First-principles data

Hf2TiN (space group P63/mmc) / r²SCAN+rVV10 / V/N: 16.0 Å^3/atom
monoclinic F32 Ni3 Sn1 Y8 (space group #12) / r²SCAN+U / V/N: 14.1 Å^3/atom
tetragonal Ni2 P2 Sr1 (space group #139) / r²SCAN+rVV10 / V/N: 16.5 Å^3/atom
monoclinic As1 Ge2 Te4 (space group #12) / r²SCAN+rVV10 / V/N: 28.0 Å^3/atom
cubic B1 K1 Mg1 O3 (space group #198) / r²SCANh / V/N: 13.1 Å^3/atom; vs experiment: volume = 13.30 Å³/atom (295 K, diffraction)
orthorhombic C2 K2 O4 (space group #55) / r²SCAN / V/N: 14.2 Å^3/atom; vs experiment: volume = 14.35 Å³/atom (diffraction)
Al2SiTe (space group P-3m1) / r²SCAN / V/N: 26.7 Å^3/atom
Li2MgSi (space group P-43m) / r²SCAN / V/N: 15.9 Å^3/atom
monoclinic Cu8 Hg3 Se8 Si4 Ta1 Te8 (space group #5) / r²SCAN+rVV10 / V/N: 24.7 Å^3/atom
hexagonal O8 Sn3 Zn2 (space group #186) / r²SCAN / V/N: 12.1 Å^3/atom
orthorhombic As1 Er1 Se1 (space group #62) / r²SCAN / V/N: 21.7 Å^3/atom
LiSiON (space group Pca21) / r²SCAN / V/N: 9.8 Å^3/atom
orthorhombic Li1 N3 Zr2 (space group #63) / r²SCAN / V/N: 13.8 Å^3/atom
tetragonal Sb1 Ta1 Zr1 (space group #139) / GGA-PBEsol / V/N: 20.5 Å^3/atom
Hg2BeTe3 (space group Cmc21) / r²SCAN+rVV10 / V/N: 29.9 Å^3/atom
tetragonal Ag2 Lu1 (space group #139) / r²SCAN / V/N: 20.1 Å^3/atom